Benchmark for H4NBr phase IV

Lattice constant a. Calculations give 3.959 Å with DFT (PBEsol) and 4.01 Å with DFT (r2SCAN). Experiment gives 4 Å (diffraction).

Volume. Calculations give 10.34 Å³/atom with DFT (PBEsol), 10.65 Å³/atom with optB86b-vdW, 10.45 Å³/atom with PBE+D3, 10.68 Å³/atom with r²SCAN+D4, 10.55 Å³/atom with r²SCAN+rVV10, 10.75 Å³/atom with DFT (r2SCAN), 9.978 Å³/atom with PET-OMAD-S+D3(BJ) (machine-learned potential), 11.05 Å³/atom with PET-OMat-S (machine-learned potential), 11.81 Å³/atom with revPBE, 10.71 Å³/atom with rev-vdW-DF2 and 9.726 Å³/atom with DFT-LDA. Experiment gives 10.67 Å³/atom (diffraction).